Computed values

* lithium rhodium silicide LiRh<sub>2</sub>Si<sub>2</sub> in I4/mmm: DFT-PBE net spin moment 0.0 μB/atom
* PSeS in Fdd2: hybrid DFT (HSE06) calculated band-gap energy 2.1 eV
* alpha-ZnC<sub>2</sub>O<sub>4</sub>·2H<sub>2</sub>O: r2SCAN+rVV10 net spin moment 0.0 μB/atom
* SnClF in R-3: r2SCAN+rVV10 calculated band-gap energy 3.5 eV
* gadolinium titanium silicide GdTiSi in P4/nmm: DFT (r2SCAN) bulk modulus K 87 GPa
* Cu3Au-type Pt<sub>3</sub>Sn: DFT-PBE theoretical density 17.46 g/cc, energy above the convex hull of competing phases -84 meV per atom, E<sub>coh</sub> 5.32 eV per atom, total DOS at the Fermi energy 0.33 per eV per atom
* ThMn2P2 in I4/mmm, no spin: DFT (r2SCAN) E<sub>f</sub> -0.8 eV per atom
* Cs<sub>2</sub>CdGeI<sub>6</sub> in Amm2: hybrid DFT (HSE06) calculated band-gap energy 0.8 eV
* EuTiO3 in I4/mcm: hybrid DFT (HSE06) E<sub>f</sub> -3.3 eV per atom
* manganese nickel aluminum hydride MnNi<sub>6</sub>AlH in F-43m: DFT-PBE maximum local magnetic moment 3.23 Bohr magnetons, J<sub>s</sub> 0.57 T, magnitude of the spin polarisation of the Fermi-level density of states 26 %, energy gain of the FM state over the most stable alternative spin configuration 71 meV per magnetic atom
* cobalt fluoride CoF<sub>2</sub> in Fm-3m: r2SCAN+rVV10 theoretical density 5.32 g/cc, E<sub>coh</sub> 4.49 eV per atom; vs lab value: CoF2 (P42/mnm): cohesive energy = 4.37 eV per atom (heats of formation); CoF2 (tetragonal, P42/mnm): density = 4.46 g/cm³
* SrFeP in P63/mmc: DFT (r2SCAN) atomic volume 22 Å³/atom
* InOF in F-43m: DFT (r2SCAN) E<sub>f</sub> -2.2 eV per atom
* Th2(CN2)N2 in P-1: hybrid DFT (HSE06) bulk modulus K at the HSE06 level 128 GPa, modulus of rigidity from HSE06 51 GPa, E (HSE06) 135 GPa
* Cs<sub>2</sub>In<sub>3</sub>Sb<sub>3</sub>Te in Cm: hybrid DFT (HSE06) calculated E<sub>g</sub>^dir 1.33 eV
* GeO<sub>2</sub> in I-4m2: DFT-PBE atomic volume 26 Å³/atom; vs lab value: GeO2 (P42/mnm): volume = 9.21 Å³/atom (diffraction)